Simulation summary

Q: What does r2SCAN+U+rVV10 give for rhombohedral Cr1 Mo2 O6 V1 (R3) (remark: the magnetic order is undecided)?
A: The largest atomic moment is 2.44 μB, the magnetisation is 0.00 T and the lead of parallel spins over the best other order is -158.6 meV per magnetic atom.

Task: estimate the DFT (r2SCAN) result for tetragonal Mg4 Rb1 Sb3 (P4/mmm).
Answer: energy of formation -0.62 eV/atom

Q: What does r2SCAN+U fit to orders give for Na2FeO3 (C2/m) (transition: Néel)?
A: The Curie-Weiss temperature by the fit to orders is -279 K.

Task: estimate the DFT (r2SCAN) result for orthorhombic copper(I) selenide (Cu2Se) (Cmcm).
Answer: volume 17.8 Å³/atom
In the lab, Cu2Se (F-43m) shows a volume of 16.60 Å³/atom (diffraction).

Q: What does hybrid DFT (HSE06) give for hexagonal Ba1 Bi1 Cu1 (P6_3/mmc)?
A: The calculated band gap is 0.24 eV.

Task: estimate the DFT (r2SCAN) result for UTaN2 (P-6m2).
Answer: energy of formation -1.37 eV/atom

Task: estimate the rev-vdW-DF2 result for triclinic Br6 Pt1 Te2 (P-1).
Answer: volume 32.9 Å³/atom

Task: estimate the G0W0 with the Bethe-Salpeter equation (from r2SCAN) result for α-bismuth triborate (C2) (remark: estimated for the indirect exciton, with the direct one at 5.92 eV).
Answer: calculated optical gap by G0W0 and the Bethe-Salpeter equation 5.30 eV
Measurements on it find a band gap of 4.55 eV (single crystal).